Calculations on B2NAs (space group No. 6) with GFN1-xTB (tight binding) yield a cell volume per atom of 9.9 Å³ per atom. Calculations on a two-dimensional structure of Ge2S3Se (keeping the Sn2S3Se lattice) with GGA-PBE (remark: doubtful) yield an IP of 6.72 eV. Calculations on Al2GaN3 (space group No. 139) with PET-OMat-S (machine-learned potential) yield a VRH shear modulus G of 170.6 GPa, a Hill-averaged Young's modulus of 417.3 GPa, a C11 of 533.4 GPa, a C12 of 40.02 GPa, a C13 of 183.3 GPa and a C33 of 377.7 GPa. Calculations on MgPbSSe (space group No. 156) (keeping the MgCdSSe lattice) with HSE06@PBE yield a calculated bandgap of 1.00 eV. With WC, we obtain for In2Au3Sn2 (space group No. 12) (keeping the In2Cu3Sn2 lattice) a calculated bandgap of 0.00 eV. With PET-OMat-S (machine-learned potential), we obtain for HfTiO4 (space group No. 7) (under biaxial strain of -1% in the (010) plane) a cell volume per atom of 10.9 Å³ per atom. With GW (G₀W₀@PBE), we obtain for In2ScAlO6 (space group No. 187) a calculated bandgap of 3.80 eV. Calculations on Ba2ZrSnO6 (space group No. 123) with DFT-LDA yield a lattice constant a of 5.825 Å, a lattice parameter c of 4.149 Å, a theoretical density of 6.849 g cm⁻³ and a mean nearest-neighbour (NN) spacing of 2.229 Å. With GGA-PBEsol, we obtain for Y3AlP4 (space group Pm-3m) (remark: without LO-TO splitting) a highest phonon wavenumber at q = 0 (without LO–TO splitting) of 314 cm⁻¹. Calculations on FeYAsS (space group No. 129) (spin-unpolarized) with PW91 (remark: doubtful: it includes the strain energy of another functional's geometry) yield an E − EFM (reference started ferromagnetic) of 9.05 meV per Fe atom. Calculations on IrCoSi2 (space group Pmn21) (on the lattice of IrPtSi2) with r²SCAN yield a mean nearest-neighbour (NN) spacing of 2.392 Å and an average nearest-neighbor distance at the 10-coordinate Co site of 2.663 Å. With HSE, we obtain for Ba2TiSnO6 (space group P4/mmm) (+1.5% biaxial strain in the (001) plane, other dimensions held) a calculated minimum direct band gap of 3.703 eV. With r²SCAN, we obtain for hexagonal InGaO3 (space group No. 194) (P = 3 GPa) a calculated minimum direct band gap of 2.567 eV. As measured, InGaO3 (β-Ga2O3 type, C2/m) at ambient pressure has a band gap of 3.3 eV (approximate). Calculations on Ni4Cu5Sn3 (space group P3m1) with SevenNet-0 (machine-learned potential) yield a cell volume per atom of 13.7 Å³ per atom. With GGA-PBE, we obtain for InP (under biaxial strain of +2% in the (001) plane) a cell volume per atom of 26.9 Å³ per atom. Experimentally, unstrained InP (F-43m) has a volume of 25.41 Å³/atom (diffraction). With SevenNet-0+D3(BJ) (machine-learned potential), we obtain for H2CdO2 (space group P-3m1) a heat of formation of -1.11 eV atom⁻¹. In experiments on H2CdO2 (P-3m1), the formation enthalpy is -135 kcal/mol (298 K). With PET-OMAD-S (machine-learned potential), we obtain for CdHgIn2Al2O8 (space group No. 6) a cell volume per atom of 12.3 Å³ per atom. Calculations on Mg3SSe2 (space group No. 164) with GGA-PBEsol yield a calculated minimum direct band gap of 2.608 eV. Calculations on a two-dimensional structure of ZrS2 (uniaxial strain of -1.5% parallel to the shortest primitive vector) with GGA-PBE yield a lowest ω_opt(Γ) (< 0 if imaginary) of 144.1 cm⁻¹. Calculations on B20 RuGe (space group No. 198) with GGA-PBEsol yield a lattice constant a of 4.829 Å, a theoretical density of 10.24 g cm⁻³, a mean nearest-neighbour (NN) spacing of 2.449 Å, a distance from germanium to the closest atom in its first coordination shell of 2.449 Å and a largest Ge–ligand distance in the first coordination shell of 3.002 Å. When it is measured, a = 4.85 Å (cubic). With optB88-vdW, we obtain for Ta3VS10 (space group Pmm2) (at 2 GPa) a cell volume per atom of 21.6 Å³ per atom. Calculations on a two-dimensional structure of In2Sb4Te9 with GGA-PBEsol yield an IP of 4.89 eV. With PBE+D4, we obtain for MgCd3Zn2O6 (space group P3m1) (P3m1 order with 12% unlike pairs) (remark: doubtful: it includes the strain energy of another functional's geometry) an energy per atom referenced to the P3m1-ordered phase with 25% unlike pairs of -1.060 meV/atom. Calculations on ZrGeO4 (space group No. 65) with HSE yield a calculated minimum direct band gap of 3.082 eV. Calculations on InB5P2Sb4 (space group No. 156) with WC yield a DOS within ~0.4 eV of EF of 0.078 states/eV per atom. With PET-OMAD-S+D3(BJ) (machine-learned potential), we obtain for Sn2PtS4Se2 (space group No. 156) (P = 2 GPa) a cell volume per atom of 19.2 Å³ per atom. Calculations on Be2LuN2Cl (space group No. 187) with PET-OMAD-S+D3(BJ) (machine-learned potential) yield a cell volume per atom of 10.7 Å³ per atom. With rVV10, we obtain for MnIrAl2 (space group No. 123) (remark: doubtful: it includes the strain energy of another functional's geometry) a heat of formation of -0.57 eV atom⁻¹. Calculations on a two-dimensional structure of Al6TeSe3S2 (keeping the Ga6TeSe3S2 lattice) with BLYP+D3 yield a calculated bandgap of 2.02 eV. With SevenNet-0 (machine-learned potential), we obtain for In2Ga2P2SbAs (space group No. 25) a heat of formation of -0.22 eV atom⁻¹. Calculations on InGaN2 (space group P3m1) (+2% biaxial strain in the (10-10) plane) with GFN1-xTB (tight binding) (remark: without LO-TO splitting) yield a highest phonon wavenumber at q = 0 (without LO–TO splitting) of 444 cm⁻¹. With GGA-PBE, we obtain for Mn2AuIn (space group P4/mmm) a cell volume per atom of 17.3 Å³ per atom.